Computed values

DFT (r2SCAN) gives Ag2 Bi1 S4 Sc1 [P2/m] a hole mass (harmonic mean over directions) of 0.244 m_e and a median energy of the optical transitions of 3.697 eV. hybrid DFT (HSE06) gives ordered Mg0.25Zn0.75Se0.25Te0.75 [P3m1] an electron effective mass of 0.16 m_e. MACE-MPA-0 (machine-learned potential) gives Cu2 Si2 U1 [P4/nmm] a lowest optical phonon at the zone centre (negative if imaginary) of 28.14 cm⁻¹. DFT-PBEsol gives SrHg2InBi [C2/m] (+2% biaxial strain in the (010) plane) (remark: doubtful) an energy relative to the unstrained cell of 2.771 meV/atom. In experiments on unstrained NbS2 (P63/mmc), the band gap is 0 eV (a metal, no gap). DFT (LDA) gives 1T-NbS2 (-0.5% uniaxial strain parallel to [0001]) a calculated band gap of 0.00 eV. hybrid DFT (HSE06) gives Al1 La1 O5 Ti1 [C2/c] (keeping the LaAlSiO5 lattice) a calculated smallest direct gap of 5.336 eV and a median energy of the optical transitions of 10.41 eV. DFT-PBEsol gives F6 Li2 W1 [P-31c] a volume of 11.2 Å³/atom. PET-OMat-S (machine-learned potential) gives Se1 Te1 Tl1 Y1 [P-6m2] a lowest optical phonon at the zone centre (negative if imaginary) of 30.79 cm⁻¹. As measured, GeTe (Fm-3m) at ambient pressure has a volume of 27.27 Å³/atom (diffraction). PET-OMat-S (machine-learned potential) gives rock-salt GeTe (at 2 GPa) a volume of 26.0 Å³/atom. DFT-PBEsol predicts that ZrAgZn [P-62m] has a density of states within about 0.2 eV of the Fermi level of 0.813 states/eV per atom. DFT-PBEsol gives Cd3 Si2 Y2 [C2/m] (keeping the Y2Al3Si2 lattice) a density of states within about 0.2 eV of the Fermi level of 0.448 states/eV per atom, a shear modulus (Hill average) of 60.27 GPa, a Young's modulus (Hill average) of 156.1 GPa, a Poisson's ratio (Hill average) of 0.295, a longitudinal speed of sound in a polycrystal of 5.343 km/s and a transverse speed of sound in a polycrystal of 2.881 km/s. MACE-MPA-0 (machine-learned potential) gives LiCu2TaSeS3 [Imm2] a bulk modulus of 23 GPa. DFT (r2SCAN) gives V7 W5 [Cmmm] a volume of 14.4 Å³/atom. DFT (r2SCAN) predicts that Br3 Cl1 Cs2 Ge1 [Immm] (under biaxial strain of -3% in the (001) plane) has a calculated smallest direct gap of 1.260 eV. MS1 predicts that Zr [Fm-3m] has a density of states within about 0.4 eV of the Fermi level of 1.439 states/eV per atom. rev-vdW-DF2 gives Cu1 O3 Sn2 [P4mm] a density of 5.938 g/cm³, a mean distance to the nearest neighbour of 2.101 Å, a lattice constant a of 3.846 Å, a lattice constant c of 13.19 Å and a mean distance from the Cu site to its 4 nearest neighbours of 1.957 Å.